DFT results

According to PBE+D3(BJ), δ-GaSe (P63mc, hexagonal) (+1.2% biaxial strain in the (0001) plane) has an a of 3.816 Å, a unit-cell parameter c of 31.61 Å, a ρ of 4.955 g/cm3, an average nearest-neighbor distance of 2.467 Å, a shortest Se–neighbor distance in the first coordination shell of 2.487 Å and a largest Se–ligand distance in the first coordination shell of 2.488 Å. Experimentally, unstrained GaSe (4-layer polytype, P63mc) has a = 3.755, c = 31.99 Å (crystal structure determination). Experimentally, unstrained GaSe (hexagonal, layered) has a density of 5.03 g/cm³.
At the GGA-PBEsol level, wurtzite AlP (P63mc, hexagonal) shows an energy relative to zinc blende of 3.31 meV atom⁻¹.
According to PET-OMat-S (machine-learned potential), trigonal CuGaS2 (P3m1, trigonal) has an atomic volume of 19.4 Å³/atom. In experiments on CuGaS2 (I-42d), the volume is 18.72 Å³/atom (diffraction).
According to GGA-PBE, trigonal NbW2MoS8 (P3m1, trigonal) (remark: doubtful: it includes the strain energy of another functional's geometry) has an E_form of -0.86 eV per atom.